Simulation summary

When a sheet of Bi2Sb4SeTe8 in Cm (2 layers) is calculated with HSE06+D3, the mean nearest-neighbour (NN) spacing is 2.970 Å, the vertical distance between the top and bottom atoms is 17.77 Å and the average layer-to-layer distance is 10.32 Å. When the (001) surface of PbTe2 in Pnnm (11.8 Å film) is calculated with SCAN, the EA is 4.3 eV. We ran r²SCAN+SOC on the (110) surface of Rh2Pt3 in I4/mmm (5.8 Å film) (remark: doubtful: it includes the strain energy of another functional's geometry) and found that its surface energy per unit area is 2.3 J/m². We ran GGA-PBEsol on MnCd6 in Cmcm and found that its DOS within ~0.4 eV of EF is 0.515 states/eV per atom, its electron spin polarization in an energy window around EF is -41.96 % and its maximum spin magnetic moment on a single atom is 3.251 μB. When the (001) surface of Co5Se8 in F-43m (14.5 Å film) is calculated with r²SCAN, the surface energy per unit area is 0.4 J/m². When the (010) surface of CuAlSTe in Cc (11.9 Å film) is calculated with r²SCAN, the EA is 4.2 eV. We ran DFT-LDA on a CaRh2B2(010) slab in Fddd (4.6 Å thick) and found that its workfunction is 4.5 eV. When a Ti2CoPd(110) slab in P4/mmm (4.0 Å thick) is calculated with r²SCAN+rVV10 (remark: doubtful), the surface energy per unit area is 2.1 J/m². We ran r²SCAN+D3(BJ) on SiTe2 in C2/c and found that its lattice parameter a is 9.338 Å, its cell parameter along the b axis is 9.547 Å, its lattice parameter c is 6.775 Å, its mass density is 4.520 g/cm^3, its mean nearest-neighbour (NN) spacing is 2.523 Å and its avg. distance from Te to its 2 NNs is 2.523 Å. Experiment gives SiTe2 (CdI2 type, P-3m1) a density of 4.39 g/cm³ (pycnometry). We ran HSE on Ti3MoIr in Cmcm (remark: doubtful: it includes the strain energy of another functional's geometry) and found that its formation energy per atom is -0.6 eV/atom. We ran GGA-PBEsol on the point defect Ag_Cu in La2Pd2Cu in C2/m (1 of 6 replaced) and found that its substitution energy E_sub is -0.2 eV. When Ir2B3 in P63/mmc is calculated with GGA-PBEsol, the DOS within ~0.4 eV of EF is 0.251 states/eV per atom. When Ga7N3Sb4 in R3 is calculated with GGA-PBEsol, the DOS within ~0.4 eV of EF is 0.186 states/eV per atom. We ran r²SCAN on a K2CaBr4(100) slab in C2/m (18.3 Å thick) and found that its EA is 1.3 eV. When the (100) surface of HfTi2Ga2 in P4/mbm (7.2 Å film) is calculated with HISS, the workfunction is 4.1 eV. We ran SevenNet-0 (machine-learned potential) on CsAgPbF6 in P312 and found that its elastic modulus C44 is 6.64 GPa and its VRH Poisson's ratio is 0.346. When Sr4PbO6 in R-3c is calculated with MS2, the V/N is 16 A^3/atom. When a (110) film of TiAu2Al (around 9 angstroms thick, outermost aluminum swapped out for gallium) is calculated with GGA-PBEsol, the mean nearest-neighbour (NN) spacing is 2.697 Å, the vertical distance between the top and bottom atoms is 7.165 Å and the distance from a substituted site to the nearest host atom in the film is 2.760 Å. We ran rVV10 on the point defect V_B^{0} (site 2 of 2) in BN in P-6m2 (B-rich case, periodic cell with 48 atoms) and found that its defect formation energy is 9.7 eV. When the point defect Sn_Nb in monoclinic AlNbO4 (with 16.7% tin) is calculated with PBE0@PBE, the theoretical largest energy gap near the Fermi level is 3.449 eV, the theoretical E_LUMO − E_HOMO is 2.795 eV, the net μ_spin per cell is 1 μB and the maximum spin magnetic moment on a single atom is 0.415 μB. We ran r²SCAN on the point defect V_Ti^{0} in ScZrTi2P2 in I4mm (30 atoms per supercell) and found that its average outward breathing displacement of the defect's nearest neighbours is -0.073 Å and its largest atomic shift in the host crystal is 0.221 Å. When the point defect Al_Si (4-fold site) in RuPdSi4 in R-3m (with 6.25% aluminum) is calculated with rMS-RPBEl, the DOS within ~0.4 eV of EF is 0.398 states/eV per atom. When the point defect Sn_In in Cu2InGaO4 in Imm2 (1 of 4 replaced) is calculated with HSE (remark: doubtful: the k-mesh, or the interpolation on it, may be too coarse), the theoretical largest energy gap near the Fermi level is 1.170 eV. We ran SevenNet-l3i5 (machine-learned potential) on RuIrO4 in Cmmm and found that its V/N is 11 A^3/atom. When MgCd3Se3Te in P3m1 is calculated with MACE-MPA-0 (machine-learned potential), the B0 is 38 GPa. When an YRuO4(001) slab in P21/c (7.2 Å thick) is calculated with optB88-vdW (remark: doubtful: it includes the strain energy of another functional's geometry), the surface energy per unit area is 1.4 J/m². We ran HSE on In substituting for Y in tetragonal YNbO4 in I41/a (1 in 8) and found that its substitution energy E_sub is 6.5 eV. We ran GGA-PBEsol on a WInO4(001) slab in P21/c (8.0 Å thick) and found that its theoretical energy band gap is 0.0 eV. We ran GGA-PBEsol on a neutral La vacancy (14-fold site) in La5Pd2Au in I4/mcm (32-atom cell) and found that its DOS within ~0.4 eV of EF is 1.155 states/eV per atom. We ran r²SCAN+rVV10 on the point defect Au_Zn in LaZnNiGe2 in I-4m2 (1 of 5 replaced) and found that its DOS within ~0.4 eV of EF is 0.366 states/eV per atom. When Ti9Al4Ga2 in Cm is calculated with GGA-PBEsol, the net spin moment is 0.2 μB per atom. We ran GGA-PBEsol on monoclinic RuP4 and found that its V/N is 15 A^3/atom. As measured, RuP4 (P-1) has a volume of 15.44 Å³/atom (diffraction).